compound & symmetry & case & method & result & experiment \\
\hline
rhombohedral GeSe & No. 166 & neutral selenium vacancy defect (Vac$_{Se}$), under selenium-rich conditions & r2SCAN+D4 & ΔE$_f$ 2.28 eV & - \\
tetragonal Zn$_3$SrTe$_4$ & No. 121 & - & DFT (r2SCAN) & volume 33.5 Å3/atom & - \\
SrB2Se4 & Cccm & - & DFT (r2SCAN) & calculated VBM–CBM gap 1.98 eV & - \\
orthorhombic Pd$_5$Sb & No. 65 & - & DFT (r2SCAN) & G-modulus 43 GPa; Young modulus 120 GPa & - \\
tetragonal CuFe & No. 129 & - & DFT (r2SCAN) & maximum on-site magnetic moment 2.92 μ_B; saturation magnetisation μ_0M_s 1.42 T; abs(P(E$_F$)) 64 %; ferromagnetic stabilization energy relative to the lowest competing magnetic order 54.3 meV per magnetic atom & Fe0.5Cu0.5 (alloy, Fm-3m): ordered moment = 2.35 μB (for Fe, low-temperature saturation magnetization); CuFe (alloy, Fm-3m): saturation moment per atom = 1.162 μB (0 K, saturation magnetization) \\
monoclinic TiO$_7$N$_2$ & No. 15 & - & r2SCAN+U+rVV10 & magnetic moment 0.00 Bohr magnetons per atom & - \\
orthorhombic MoNaO$_3$ & No. 63 & - & SCAN & ρ 4.61 g/cc; density of states at the Fermi level 0.16 per eV per atom & - \\
Th2GeSe & I41/amd & - & RPBE & RPBE ΔE$_{ads}$(*H) 0.04 eV & - \\
omega-phase Zr & - & - & DFT (r2SCAN) & ρ 6.55 g/cc; decomposition energy ΔE$_d$ (compound minus competing phases) 0 meV per atom; atomization energy per atom 5.69 eV atom⁻¹; density of states at the Fermi level 0.87 per eV per atom & density = 6.59 g/cm³ (ω); Zr (P63/mmc): cohesive energy = 6.34 eV per atom \\
ScPdAs & F-43m & - & DFT (r2SCAN) & volume 18.9 Å3/atom & - \\
hexagonal Ti$_5$BSb$_3$ & No. 193 & - & DFT (PBEsol) & B$_0$ 132 GPa & - \\
tetragonal Ni$_3$Co$_2$P$_3$ & No. 119 & - & DFT (r2SCAN) & magnetic moment 0.00 Bohr magnetons per atom & - \\
monoclinic HgAg$_2$SiS$_4$ & No. 7 & - & DFT (r2SCAN) & B$_0$ 59 GPa & - \\
tetragonal IrY$_2$O$_6$ & No. 136 & - & DFT (r2SCAN) & G-modulus 61 GPa; Young modulus 164 GPa & - \\
orthorhombic Sn$_4$Y$_5$ & No. 62 & - & DFT (PBEsol) & B$_0$ 66 GPa & - \\
tetragonal Co$_2$MnV$_2$Si & No. 141 & - & DFT (r2SCAN) & ΔH$_f$ -0.29 eV atom⁻¹ & - \\
monoclinic CuCo$_3$Ge$_4$ & No. 6 & - & DFT (PBEsol) & magnetic moment 0.00 Bohr magnetons per atom & - \\
cubic ZnCo$_2$V & No. 225 & - & DFT (r2SCAN) & maximum on-site magnetic moment 1.35 μ_B; saturation magnetisation μ_0M_s 0.00 T; abs(P(E$_F$)) 0.00 % & - \\
orthorhombic PtRb$_2$P$_2$ & No. 63 & - & r2SCAN+rVV10 & ρ 5.05 g/cc; decomposition energy ΔE$_d$ (compound minus competing phases) -4 meV per atom; atomization energy per atom 3.61 eV atom⁻¹ & - \\
orthorhombic BeK$_2$S$_2$ & No. 72 & (010) face & DFT (r2SCAN) & specific surface energy 0.23 J/m² & - \\
β-FeB & No. 62 & - & DFT (r2SCAN) & calculated VBM–CBM gap 0.00 eV & band gap = 0 eV (a metal, no gap) \\
antifluorite K2O & Fm-3m & - & r2SCAN+rVV10 & ΔH$_f$ -1.22 eV atom⁻¹ & formation enthalpy = -361.5 kJ/mol, or -1.249 eV/atom (298 K) \\
orthorhombic Ga$_2$Mn$_5$B$_2$ & No. 64 & - & DFT (r2SCAN) & ΔH$_f$ -0.23 eV atom⁻¹ & - \\
rhombohedral Bi$_2$LiNaSe$_4$ & No. 166 & - & r2SCAN+rVV10 & volume 25.1 Å3/atom & - \\